DFT results

Compound, Symmetry, Case, observed, Theory, Remark, Result
TiCrCo2Sb2, R3m, +1% uniaxial strain along [11-20], -, SevenNet-0 (machine-learned potential), -, mean atomic volume 17.1 Å³/atom
Mg3Zn2O5, R-3m, +3% uniaxial strain along [0001], -, PBE+D3(BJ), -, calculated minimum direct band gap 2.078 eV
Ge3N4, P31c, -, -, PET-OMat-S (machine-learned potential), -, mean atomic volume 12.8 Å³/atom
NbO2, C2/m, -, NbO2 (I41/a): formation enthalpy -796.2 kJ/mol (298 K), MACE-MPA-0 (machine-learned potential), -, formation enthalpy -2.58 eV per atom
Sn₂CGe, "P4̄m2, no. 115", -, -, r2SCAN meta-GGA, without LO-TO splitting, highest Γ-point phonon frequency 480 cm-1
K2SnBr6, P21/c, -1% biaxial strain in the (001) plane, -, HSE06@PBE, -, calculated Eg 2.85 eV
Ta, "Fm3̄m, no. 225", -, -, rSCAN, -, "near-Fermi-level density of states (DOS, window half-width ≈ 0.2 eV) 1.107 states/eV per atom; average electron speed at the Fermi level 5.852 10⁵ m/s"
2H-CuAlO₂, "P6₃/mmc, no. 194", -, "CuAlO2 (rhombohedral delafossite, R-3m): highest zone-centre phonon 767.2 cm⁻¹ (Raman spectroscopy)", GGA-PBEsol, without LO-TO splitting, highest Γ-point phonon frequency 838 cm-1